When TlTaO₃ (No. 99) is calculated with r²SCAN, the ρ_calc is 8.95 g/cm³ and the cohesion energy is 6.12 eV/atom.
Measurements on Rb2CuTaSe4 (Fddd) find a volume of 31.01 Å³/atom (diffraction). We ran r2SCAN+rVV10 on Rb₂CuTaSe₄ (No. 22) and found that its volume is 30.2 A^3/atom.
We ran r2SCAN+rVV10 on MgCuP (Pnma) and found that its ρ_calc is 4.52 g/cm³, its decomposition energy ΔEd (compound minus competing phases) is -21 meV atom⁻¹ and its cohesion energy is 3.68 eV/atom.
When LiCoMnF6 (P42nm) is calculated with r2SCAN+U, the energetic preference for ferromagnetism over the lowest-lying alternative ordering is -18 meV per magnetic atom.
When Cs₂ScInF₆ (No. 225) is calculated with r²SCAN, the ρ_calc is 4.43 g/cm³, the decomposition energy ΔEd (compound minus competing phases) is 24 meV atom⁻¹ and the cohesion energy is 4.60 eV/atom.
When Bi₂ZnTiO₆ (bismuth zinc titanate) (No. 99) is calculated with HSE06+D3, the volume is 13.2 A^3/atom.
We ran PBE on LaIrC₂ (No. 76) and found that its ρ_calc is 9.62 g/cm³, its decomposition energy ΔEd (compound minus competing phases) is 38 meV atom⁻¹, its cohesion energy is 7.13 eV/atom and its density of states at the Fermi energy is 0.19 per eV per atom.
When WMoTe4 (P-6m2) is calculated with HSE06, the theoretical smallest direct gap is 1.27 eV.
When ThGeF₈ (No. 6) is calculated with PET-MAD, harmonic, on a structure that the potential relaxed and DFT didn't, the minimum optical mode frequency at Γ from a machine-learning force field (MLFF, imaginary modes negative) is 46 1/cm, the ML-potential frequency of the top Gamma-point phonon excluding the LO shift is 737 1/cm, the lowest cell-doubling zone-boundary phonon frequency (MLIP, imaginary modes shown as negative) is -50 1/cm, the largest imaginary phonon frequency from a machine-learning potential (given as negative, 0 if none) is -50 1/cm and the highest phonon wavenumber calculated with a machine-learning force field is 749 1/cm.
When TiMnNi₂Ga₂ (No. 194) is calculated with r²SCAN, the net magnetic moment μ is 0.41 μB/atom.
When Rb₂Pt₃Se₄ (No. 69) is calculated with PBE, the ΔEf is -0.69 eV/atom.
When Li₂CuBN₂ (No. 136) is calculated with r²SCAN, the ΔEf is -0.65 eV/atom.
Experimentally, Zr3O (R-3c) has a volume of 17.83 Å³/atom (diffraction). We ran PBE on Zr₃O (No. 167) and found that its volume is 18.1 A^3/atom.
When tetragonal bismuth(III) oxychloride is calculated with rev-vdW-DF2, the net magnetic moment μ is 0.00 μB/atom.
When Cs₂Mg₄Cd₁₃ (No. 160) is calculated with r²SCAN, the ρ_calc is 6.22 g/cm³, the decomposition energy ΔEd (compound minus competing phases) is 44 meV atom⁻¹, the cohesion energy is 1.22 eV/atom and the density of states at the Fermi energy is 0.39 per eV per atom.
We ran r2SCAN+rVV10 on NaTl₄Te₂I (No. 140) and found that its net magnetic moment μ is 0.00 μB/atom.